Simulation summary

PdCu3 (space group Pmm2, No. 25) / optB88-vdW / mean density of states in a window of roughly ±0.2 eV centred on EF: 0.306 states/eV per atom / avg. Fermi velocity vF: 7.627 10⁵ m/s
TlBiCl6 (space group P312, No. 149), keeping the InBiCl6 lattice / r2SCAN+D3(BJ) / lowest zone-center optical phonon frequency (negative if imaginary): 30.91 cm^-1
Hf2ZnN (space group P6_3/mmc, No. 194), external pressure of 3 GPa / r2SCAN / mean density of states in a window of roughly ±0.2 eV centred on EF: 0.371 states/eV per atom
Li2Ga2S2TeSe (space group C2) / PBEsol / formation enthalpy: -0.87 eV atom⁻¹
Pd5ZnAs (space group P4/mmm, No. 123) / r2SCAN+D3(BJ)-ATM / cell volume per atom: 15.2 A^3/atom
Ca6Te2S3Se (space group C2, No. 5) / PBE0-1/3 / calculated minimum direct energy gap: 4.442 eV
CsZnP (space group P-6m2, No. 187) / PBEsol / elastic stiffness c13: 9.76 GPa / elastic stiffness c33: 63.08 GPa / elastic stiffness c44: 15.45 GPa / Poisson's ratio (Voigt–Reuss–Hill average): 0.232 / polycrystalline longitudinal sound velocity: 3.940 km s⁻¹ / polycrystalline transverse sound velocity: 2.327 km s⁻¹
HfCoNiSi3 (space group R3m, No. 160), external pressure of 2 GPa / PET-OMat-S (machine-learned potential) / cell volume per atom: 14.4 A^3/atom
ZrTa2N (space group P4/nmm) / MS-B86bl / formation enthalpy: -0.80 eV atom⁻¹
In3AlP3As (space group Amm2, No. 38), +2.4% (010) biaxial strain, out-of-plane dimension fixed / DD-RSH-CAM / calculated energy band gap: 1.27 eV
Al3InN4 (space group P-43m, No. 215) / revM06 (remark: doubtful: it includes the strain energy of another functional's geometry) / mixing energy relative to AlN and InN in the F-43m structure: 63.22 meV per atom
BaPdTe (space group P-6m2, No. 187) / vdW-DF3-opt1 / cell volume per atom: 28.8 A^3/atom
GeSi7 (space group P-43m, No. 215), +2.4% [111] uniaxial strain, lateral dimensions fixed / B1WC / calculated energy band gap: 1.00 eV
LaYCu2O4 (space group P-6m2), 2 + 2 superlattice / rev-vdW-DF2 (remark: doubtful: it includes the strain energy of another functional's geometry) / formation enthalpy: -2.50 eV atom⁻¹
W4SeS3Te4 (space group Pm, No. 6) / optB88-vdW (remark: doubtful) / electron effective mass m*: 0.72 m0
SrPtNi (space group Imma, No. 74) / HISS+SOC / cell volume per atom: 18.1 A^3/atom
In4GaBP6 (space group C222) / PBEsol / formation enthalpy: -0.13 eV atom⁻¹
CdMnP (space group P4/nmm) / PBEsol+DMFT / maximum PM-phase persistent d-shell moment: 3.144 Bohr magnetons / instantaneous d-shell moment (maximum over sites): 3.373 Bohr magnetons
Al4TiSnO10 (space group Amm2, No. 38) / PBEsol / calculated minimum direct energy gap: 3.442 eV
Ru2Ti2CN (space group Pm, No. 6) / PBEsol (remark: doubtful: it relaxed to a cell whose proportions differ from the given one's by over 8%) / lowest zone-center optical phonon frequency (negative if imaginary): 151.6 cm^-1 / electron-phonon coupling constant λ: 0.734 / electron MFP at room temperature: 1.499 nm
Cu2CdSiSe4 (space group Pmn2_1, No. 31), +1% [100] uniaxial strain / r2SCAN (remark: without LO-TO splitting) / highest Γ-point phonon frequency: 410 cm^-1
HfV2In4 (space group I4/mmm, No. 139) / HSE06 / formation enthalpy: 0.08 eV atom⁻¹
ZrNbVN3 (space group Cm) / LDA (remark: doubtful: it includes the strain energy of another functional's geometry) / formation enthalpy: -1.51 eV atom⁻¹
Sc3Pd2Ag (space group P4/mmm, No. 123) / HSE06 / formation enthalpy: -0.80 eV atom⁻¹
RbScO2 (space group P63/mmc), at 3 GPa / r2SCAN / a-axis length: 3.223 Å / cell length c: 12.66 Å / density: 4.737 g/cc / average nearest-neighbor distance: 2.311 Å / minimum nearest-neighbour distance for Sc: 2.148 Å; vs experimental value: RbScO2 (P63/mmc) at ambient pressure: a = 3.251, c = 12.786 Å (diffraction)
Sc2AsTe (space group R3m, No. 160) / SevenNet-0 (machine-learned potential) / formation enthalpy: -1.30 eV atom⁻¹
Na2Li2TiO4 (space group C2/m, No. 12) / PBEsol / cell volume per atom: 10.9 A^3/atom
TaNbCu3Al3 (space group P4mm, No. 99), -1.5% isotropic strain within the (001) plane / HSEsol / calculated energy band gap: 0.00 eV
Sc2AlN3 (space group P-3m1, No. 164), -0.5% isotropic strain within the (0001) plane / PBEsol / calculated energy band gap: 0.31 eV
Ta2Co3Cu (space group R-3m, No. 166), shear strain of +4.5% between the [0001] and [1-100] directions / EAM (force field) / lowest zone-center optical phonon frequency (negative if imaginary): 46.64 cm^-1
La3LuO6 (space group P3m1, No. 156), +1.2% [0001] uniaxial strain / PBEsol / calculated energy band gap: 3.75 eV
TaNi5 (space group Cmmm), -2.25% biaxial strain in the (001) plane, other dimensions held / PBEsol (remark: without LO-TO splitting) / highest Γ-point phonon frequency: 307 cm^-1